Simulation summary

Compound & Space group & Theory & Remark & Result & experiment \\
\hline
Rb2Ba2Ca3H12 & R-3 & r2SCAN & - & atomic volume 17 A^3/atom & - \\
Ni$_3$Pd$_4$(111) surface & C2/m & r2SCAN & - & surface energy σ 1.8 J/m² & - \\
AgS & Pbca & HSE06 & - & computed E$_{gap}$ 1.7 eV & - \\
YMoO$_3$ & Pnma & r²SCANh & - & largest atom-resolved magnetic moment 1.56 μB; saturation magnetization 0.00 T; ferromagnetic stabilization energy relative to the lowest competing magnetic order -125 meV per magnetic atom & - \\
GdFeO3-type YTiO$_3$ & - & r2SCAN & - & bulk modulus B 194 GPa & bulk modulus = 163 GPa (GdFeO3-type perovskite, isothermal, from high-pressure compression) \\
Rb$_6$ZnAs$_2$Te(0001) surface & R$\bar{3}$m & band alignment in G0W0 (on r²SCAN's bands) & - & IP (G0W0) 3.32 eV; E$_{vac}$ − E$_{CBM}$ (G0W0, most stable face) 1.29 eV & - \\
Ta$_2$NbO$_7$F & Cmmm & HSE06 & - & computed smallest valence-to-conduction band separation at the same k-point 2.77 eV & - \\
KGaO2 & Pbca & r2SCAN & - & atomic volume 15 A^3/atom & volume = 15.07 Å³/atom (diffraction) \\
Hf4Fe4Sn3Sb & P-43m & r2SCAN & - & atomic volume 20 A^3/atom & - \\
orthorhombic antiperovskite Ca$_3$GeO & Pnma & HSE06 & - & E$_{form}$ -1.6 eV atom⁻¹ & - \\
KYPd$_6$Se$_8$ & Pm$\bar{3}$ & r2SCAN & - & G 27 GPa; elastic modulus (E) 73 GPa & - \\
K3TaSe4 & Pmn21 & r²SCAN+rVV10 & - & atomic volume 38 A^3/atom & - \\
AgBiS$_2$(211) surface & P4/mmm & r²SCAN+rVV10 & perhaps lowered by a distortion & surface energy σ 0.5 J/m² & - \\
Na$_2$Co$_5$O$_{10}$ & P$\bar{1}$ & r²SCAN+U+rVV10 & - & computed E$_{gap}$ 1.6 eV & - \\
Pd$_3$Cu$_2$ & R$\bar{3}$m & r2SCAN & - & total magnetic moment per atom 0.0 μB/atom & - \\
chalcopyrite InAlAs$_2$ & - & HSE06 with spin-orbit coupling where it matters, averaged at 300 K, over all directions & - & average hole effective mass (HSE06) 0.51 mₑ & - \\